crystal & symmetry & system & theory & remark & result & experiment \\
\hline
ordered Ba$_{0.5}$Sr$_{0.5}$Au$_{2}$ & Immm, no. 71 & - & PBEsol & without LO-TO splitting & highest Γ-point phonon frequency 125 1/cm & - \\
ordered Ba$_{0.5}$Ca$_{0.5}$Eu$_{2}$ & P4/mmm, no. 123 & - & PBEsol & - & lowest zone-center optical phonon frequency (negative if imaginary) 29.91 1/cm & - \\
Pb3SnO6 & R-3 & - & PBEsol & - & V/N 14.4 A^3/atom & - \\
Mn$_{3}$Fe$_{2}$ & P4/mmm, no. 123 & - & PBEsol & - & total magnetic moment per atom 1.36 μB/atom & - \\
CaYCuSe$_{3}$ & Cmcm, no. 63 & - & r²SCAN+SOC & doubtful: it includes the strain energy of another functional's geometry & formation energy from the elements -1.74 eV atom⁻¹ & - \\
Hf$_{2}$InN & P6$_{3}$/mmc, no. 194 & - & MS-B86bl & - & electronic density of states near the Fermi level (within about 0.2 eV) 0.350 states/eV per atom & - \\
Be$_{3}$ZnSe$_{4}$ & P$\bar{4}$3m, no. 215 & external pressure of 7.5 GPa & HSE06 & - & computed energy band gap 3.38 eV & - \\
WGe$_{2}$ & I4/mmm, no. 139 & biaxial ε$_{∥}$ = +2%, (001) plane & vdW-DF & - & computed energy band gap 0.00 eV & - \\
LiScNiGe & F$\bar{4}$3m, no. 216 & - & MACE-MPA-0+D3(BJ) (machine-learned potential) & - & V/N 13.2 A^3/atom & - \\
Li$_{2}$InGaO$_{4}$ & I$\bar{4}$, no. 82 & - & PBEsol & - & harmonic mean of the directional hole effective masses 0.984 m₀; G$_{H}$ 33.47 GPa; Young's modulus (Voigt–Reuss–Hill average) 88.39 GPa; C$_{11}$ 95.03 GPa; C$_{12}$ 67.78 GPa & - \\
SrZnGa & P6$_{3}$/mmc, no. 194 & - & r2SCAN & - & computed energy band gap 0.00 eV & - \\
CoAg$_{3}$C$_{6}$N$_{6}$ & P$\bar{3}$1m, no. 162 & - & PBEsol & - & lowest zone-center optical phonon frequency (negative if imaginary) 20.86 1/cm; average high-frequency dielectric constant 3.475; directionally averaged long-wavelength refractive index 1.864; double refraction (n$_{e}$ − n$_{o}$) 0.145 & - \\
B$_{3}$PAsSb & Imm2, no. 44 & - & PBEsol & - & formation energy from the elements 0.06 eV atom⁻¹ & - \\
AgGaSe2O8 & C2/m & - & r2SCAN & - & static dielectric constant ε$_{0}$ 8.7 & - \\
HfPt$_{2}$S$_{2}$Se$_{4}$ & P3m1, no. 156 & - & MVS & - & computed energy band gap 0.75 eV & - \\
SrCaNCl & P-6m2 & - & evGW@r²SCAN & - & computed lowest direct bandgap 4.049 eV & - \\
YZnGa & P6$_{3}$mc, no. 186 & - & MS-B86bl & - & V/N 20.0 A^3/atom & - \\
ordered AlP$_{0.5}$As$_{0.5}$ & P3m1, no. 156 & external pressure of 2 GPa & PBEsol & - & lowest zone-center optical phonon frequency (negative if imaginary) 78.39 1/cm; orientation-averaged phonon thermal conductivity at 300 K 43.48 W/(m·K); basal-plane (⊥ c) lattice thermal conductivity at T = 300 K 47.46 W/(m·K); lattice contribution to the c-axis thermal conductivity at 300 K 35.53 W/(m·K); mean κ$_{lat}$ of the monoisotopic crystal at T = 300 K 43.48 W/(m·K) & - \\
PtS & P4$_{2}$/m, no. 84 & under uniaxial strain of -3% in the [110] direction & HSE06 & - & computed lowest direct bandgap 1.248 eV & unstrained PtS (P42/mmc): optical gap = 0.8 eV (298 K) \\
AgAlC$_{4}$N$_{4}$ & P$\bar{4}$3m, no. 215 & - & r2SCAN & - & lowest zone-center optical phonon frequency (negative if imaginary) 29.57 1/cm; average high-frequency dielectric constant 2.201; directionally averaged long-wavelength refractive index 1.484; double refraction (n$_{e}$ − n$_{o}$) 0.000 & - \\
ZrVI$_{6}$ & P$\bar{3}$1m, no. 162 & external pressure of 4 GPa & rVV10 & not the ground state & largest local magnetic moment (spin contribution) 2.216 μB & - \\
Na$_{3}$Ag$_{3}$Sb$_{2}$ & R$\bar{3}$m, no. 166 & - & MS2 & - & computed lowest direct bandgap 0.502 eV & - \\
CoCuAl4 & R-3m & - & EAM (force field) & - & C$_{11}$ 102.4 GPa; C$_{12}$ 92.95 GPa; C$_{13}$ 102.6 GPa; C$_{33}$ 99.85 GPa; C$_{44}$ 12.60 GPa & - \\
HfTeH$_{2}$ & I4mm, no. 107 & - & HSE06 & - & computed energy band gap 1.03 eV & - \\
NiSbAs & Pmn2$_{1}$, no. 31 & - & MS1 & - & electronic density of states near the Fermi level (within about 0.2 eV) 0.403 states/eV per atom & - \\
V3CuN & Pm-3m & - & HSE06 & - & computed energy band gap 0.00 eV & - \\
AlBN$_{2}$ & P$\bar{4}$m2, no. 115 & under uniaxial strain of -1.5% in the [100] direction & r2SCAN & - & energy difference ΔE with respect to the unstrained lattice 3.378 meV per atom; uniaxial normal stress (compression negative) -8.656 GPa & - \\
TaNbCN & Pmm2 & - & r²SCAN-L & - & V/N 11.2 A^3/atom & - \\
Ca$_{3}$Sn$_{2}$PbSe$_{6}$ & C2/m, no. 12 & - & SCAN & doubtful: it includes the strain energy of another functional's geometry & formation energy from the elements -1.35 eV atom⁻¹ & - \\
MgTiCuZn & F-43m & at 20 GPa & r2SCAN & - & electronic density of states near the Fermi level (within about 0.2 eV) 0.445 states/eV per atom; average v$_{F}$ 4.773 10⁵ m/s & - \\
Sr$_{3}$La$_{2}$O$_{5}$Te & P4/mmm, no. 123 & - & GW (G0W0@HSE06) & - & computed energy band gap 2.32 eV & - \\
hcp Ga & P63/mmc & - & BEEF-vdW & - & V/N 19.7 A^3/atom & Ga (Cmcm): volume = 18.63 Å³/atom (220 K, diffraction) \\